Simulation summary

LDA predicts that GaAlO3 (Pmn21) (-1% biaxial strain in the (001) plane) has a calculated band gap of 2.49 eV. Experimentally, GaAlO3 (alloy, R-3c) has a band gap of 6.45 eV (film, XPS energy-loss onset). PBE predicts that orthorhombic potassium iodide (Cmcm, No. 63) has a calculated band gap of 3.53 eV. When KI (rocksalt, Fm-3m) is measured, the band gap is 6.0 eV.